compound, space group, case, method, remark, result, experimental value
MoSSe, P3m1, "I-for-Se substitution (ISe) (site 3 of 3), on 1 of 12 sublattice sites", r2SCAN+D3(BJ), -, calculated widest band gap in the vicinity of the Fermi level 0.429 eV; calculated E_LUMO − E_HOMO 0.000 eV, "MoSSe (Janus 1H monolayer, P3m1): optical gap 1.75 eV (monolayer, 77 K, photoluminescence)"
lithium niobium oxide (Li2NbO3), C2/m, -, HSE06, -, calculated widest band gap in the vicinity of the Fermi level 2.416 eV; calculated E_LUMO − E_HOMO 1.662 eV, -
Li2YBiTe4, P2/m, "neutral Te interstitial, 32-atom cell", LDA, -, calculated widest band gap in the vicinity of the Fermi level 0.744 eV; calculated E_LUMO − E_HOMO 0.744 eV, -
CaY2O4, Fd-3m, "Pb substituting for Y, 1 in 16", HSE06+SOC, -, calculated widest band gap in the vicinity of the Fermi level 2.838 eV; calculated E_LUMO − E_HOMO 1.123 eV; net spin magnetic moment per cell 1.002 μB; highest spin moment of any atom 0.264 μB; magnitude of the largest atomic orbital magnetic moment 0.002 μB, -
SiGe2N4, P21/m, -, HSE06, -, calculated widest band gap in the vicinity of the Fermi level 4.521 eV; calculated E_LUMO − E_HOMO 4.521 eV, -
GaAlS3, R32, "Se substituting for S (site 1 of 2), 1 in 24", AM05, -, calculated widest band gap in the vicinity of the Fermi level 1.311 eV; calculated E_LUMO − E_HOMO 1.311 eV, -
Li2MgSi, F-43m, "Na substituting for Li (next to 4 Li and 4 Si), 1 in 32", mBJ, -, calculated widest band gap in the vicinity of the Fermi level 0.490 eV; calculated E_LUMO − E_HOMO 0.490 eV, -
ordered GaP0.75As0.25, Pm, "neutral native As interstitial (As_{i}), 32-atom host supercell", DD-r2SCANH, -, calculated widest band gap in the vicinity of the Fermi level 0.587 eV; calculated E_LUMO − E_HOMO 0.587 eV; net spin magnetic moment per cell 1 μB; highest spin moment of any atom 0.295 μB, "GaP0.75As0.25 (alloy, F-43m): band gap 2.12 eV (300 K, indirect, single-crystal epitaxial film, optical measurement)"
Li2ThTl2S4, C2/m, "Bi substituting for S (next to 1 Li), 1 in 16", GAM, -, calculated widest band gap in the vicinity of the Fermi level 1.052 eV; calculated E_LUMO − E_HOMO 0.023 eV, -
cubic pyrochlore Ca2O7Ta2, -, -, HISS, -, calculated widest band gap in the vicinity of the Fermi level 4.656 eV; calculated E_LUMO − E_HOMO 4.656 eV, -
zinc cadmium telluride (Zn2CdTe3), Cmc21, "neutral H interstitial defect (H_{i}), 36-atom host supercell", GW (G0W0 from r2SCAN), -, calculated widest band gap in the vicinity of the Fermi level 0.796 eV; calculated E_LUMO − E_HOMO 0.769 eV, -
BaYF5, P4/mmm, -, TPSSh, -, calculated widest band gap in the vicinity of the Fermi level 7.976 eV; calculated E_LUMO − E_HOMO 7.976 eV, -
magnesium lead tin selenide (Mg2PbSnSe4), Pmm2, "neutral Se monovacancy (VSe) (site 2 of 4), 32-atom host supercell", PBEsol0, -, calculated widest band gap in the vicinity of the Fermi level 1.204 eV; calculated E_LUMO − E_HOMO 1.204 eV, -
magnesium mercury zinc telluride (MgHgZn4Te6), P3m1, "Al-for-Zn substitution (AlZn) (site 2 of 4), 25% Al doping", HSE06, -, calculated widest band gap in the vicinity of the Fermi level 0.262 eV; calculated E_LUMO − E_HOMO 0.000 eV, -
CaMoO5Si, C2/c, "Bi-for-Si substitution (BiSi), on 1 of 4 sublattice sites", r2SCAN+D3(BJ)-ATM, doubtful: the result may have an error that comes from the set-up or the analysis, calculated widest band gap in the vicinity of the Fermi level 0.293 eV, -
chalcopyrite As2GeZn, I-42d, "Ga-for-Ge substitution (GaGe), on 1 of 10 sublattice sites", HSE06, -, calculated widest band gap in the vicinity of the Fermi level 1.044 eV; calculated E_LUMO − E_HOMO 0.000 eV, "undoped As2GeZn (chalcopyrite, I-42d): band gap 1.15 eV (at Γ)"
CuMoO4-III, P-1, "Cl-for-O substitution (ClO) (next to 1 Cu and 2 Mo), 6.25% Cl doping", HISS, "not the ground state; doubtful: the run may have ended in a false, metastable or unconverged electronic or spin state", calculated widest band gap in the vicinity of the Fermi level 2.945 eV; calculated E_LUMO − E_HOMO 0.000 eV; highest spin moment of any atom 0.749 μB, -
scandium aluminum nitride (ScAl2N3), I-4m2, "Fe-for-Al substitution (FeAl), on 1 of 10 sublattice sites", CAM-B3LYP, -, calculated widest band gap in the vicinity of the Fermi level 6.014 eV; calculated E_LUMO − E_HOMO 6.014 eV; net spin magnetic moment per cell 5 μB; highest spin moment of any atom 3.861 μB, -
potassium lithium lutetium antimonide (KLi2LuSb2), P-3m1, "Sr-for-Lu substitution (SrLu), on 1 of 4 sublattice sites", HSE06, -, calculated widest band gap in the vicinity of the Fermi level 1.181 eV; calculated E_LUMO − E_HOMO 0.000 eV, -
plumboselite (O5Pb3Se), -, "Te-for-Se substitution (TeSe), on 1 of 4 sublattice sites", DD-r2SCANH, -, calculated widest band gap in the vicinity of the Fermi level 4.102 eV; calculated E_LUMO − E_HOMO 4.102 eV, -
Cs2CaCd2Te4, P-1, "Sr substituting for Cs, 1 in 8", HSE06, -, calculated widest band gap in the vicinity of the Fermi level 2.054 eV; calculated E_LUMO − E_HOMO 0.000 eV, -
delafossite CuGaO2, -, "vanadium-for-Ga substitution, 25% V doping", DD-RSH-CAM, -, calculated widest band gap in the vicinity of the Fermi level 3.415 eV; calculated E_LUMO − E_HOMO 3.415 eV; net spin magnetic moment per cell 2 μB; highest spin moment of any atom 1.895 μB, "undoped CuGaO2 (R-3m): band gap 2.55 eV (powder, optical absorption)"
orthorhombic CdO3Sn, -, "Bi-for-Sn substitution (BiSn), 12.5% Bi doping", r2SCAN+D3(BJ)-ATM, -, calculated widest band gap in the vicinity of the Fermi level 1.156 eV; calculated E_LUMO − E_HOMO 0.000 eV, undoped CdO3Sn (Pnma): band gap 3.0 eV (powder)
Al3O7P, R3m, -, HSE06, -, calculated widest band gap in the vicinity of the Fermi level 7.445 eV; calculated E_LUMO − E_HOMO 7.445 eV, -